DFT results

Ca2AlTaO6 (calcium aluminum tantalum oxide) (P2_1/c); r2SCAN+D3; theoretical least direct gap 4.88 eV
CsLaP4O12 (P2_1), on the r2SCAN structure; B3LYP; theoretical least direct gap 7.44 eV
chromic fluoride (R-3c); vdW-DF3-opt2; theoretical least direct gap 1.79 eV
Mg10Si3O14(OH)4 (Pnn2); PBEsol; theoretical least direct gap 5.07 eV
PtSe2 (P-3m1); r2SCAN0 (remark: it relaxed far from the starting structure); theoretical least direct gap 2.24 eV
vacancy-ordered double perovskite Cs2TeBr6 (Fm-3m), on the r2SCAN+rVV10 structure; HISS; theoretical least direct gap 3.02 eV
chalcopyrite cadmium tin diphosphide (I-42d), on the r2SCAN+rVV10 structure; LC-ωPBE; theoretical least direct gap 5.67 eV [experiment: band gap = 1.17 eV (chalcopyrite, direct, lowest interband transition A)]
NaV2O5 (sodium vanadium oxide) (Pmmn); r2SCAN+rVV10; theoretical least direct gap 0.91 eV [experiment: optical gap = 0.9 eV (single crystal, 300 K, ellipsometry)]
half-Heusler titanium cobalt antimonide (F-43m); PBE0; theoretical least direct gap 3.15 eV
aluminium antimonide, on the r2SCAN+rVV10 structure; HISS; theoretical least direct gap 2.73 eV [experiment: smallest direct gap = 2.2 eV (Gamma-point gap)]
Ba2B10O17 (P-1); SCAN; theoretical least direct gap 6.61 eV
tetragonal thallium indium telluride; r2SCAN0; theoretical least direct gap 2.06 eV
Pb5Ge3O11 (P3); PBE0; theoretical least direct gap 4.44 eV [experiment: band gap = 3.2 eV (single crystal, approximate)]
defect chalcopyrite zinc gallium sulfide, on the r2SCAN structure; CAM-B3LYP; theoretical least direct gap 6.25 eV
gamma-trisilicon tetranitride, on the r2SCAN structure; HSE06; theoretical least direct gap 4.79 eV [experiment: band gap = 4.8 eV (cubic spinel, powder, soft X-ray absorption and emission spectroscopy)]
spinel tritin tetranitride, on the r2SCAN structure; G0W0 from HSE06; theoretical least direct gap 1.88 eV [experiment: band gap = 1.6 eV (γ, spinel, direct, approximate)]